First-principles data

r2SCAN predicts that Ni2RhBe3 (No. 123) has a cell volume per atom of 9 Å3/atom.
LDA gives TmRu3B2 (P6/mmm) (compare: mixture) (remark: 4f levels left out) a DFT-LDA atomic volume of 12.43 Å3/atom and an E_form calculated within the LDA of -0.484 eV per atom. Measurements on it find a volume of 12.97 Å³/atom (diffraction).
r2SCAN gives Co2VGe (Fm-3m) an enthalpy of formation of -0.2 eV per atom.
PBE gives V2NiP (No. 121) a cell volume per atom of 12 Å3/atom.
r2SCAN gives CaO (P63/mmc) a computed Eg^dir of 4.66 eV. Measurements on CaO (Fm-3m) find a smallest direct gap of 7.08 eV (assigned to Γ though others put the least direct gap at X, at an unstated temperature).
r2SCAN+rVV10 predicts that Cs2Li2HfTe4 (No. 21) has a D_calc of 4.82 g/cm3, an energy relative to competing phases of -14 meV/atom and a cohesive energy (E_coh) of 3.61 eV per atom.
r2SCAN+rVV10 predicts that Hg5SCl4 (No. 2) has a D_calc of 7.41 g/cm3, an energy relative to competing phases of 16 meV/atom and a cohesive energy (E_coh) of 1.83 eV per atom.
r2SCAN gives Zn2AuGaO4 (R3m) a D_calc of 7.68 g/cm3, an energy relative to competing phases of 208 meV/atom, a cohesive energy (E_coh) of 3.87 eV per atom and a DOS at the Fermi level of 0.232 per eV per atom.
optB86b-vdW predicts that Se8IBr (No. 1) has an enthalpy of formation of 0.0 eV per atom.
r2SCAN+rVV10 gives Y2HgSe4 (Fd-3m) a computed VBM–CBM gap of 0.2 eV.
r2SCANh predicts that Li7N2Cl (No. 44) has a magnetization M of 0.0 Bohr magnetons per atom.
HSE06 gives NaCdP (No. 194) a computed VBM–CBM gap of 1.0 eV.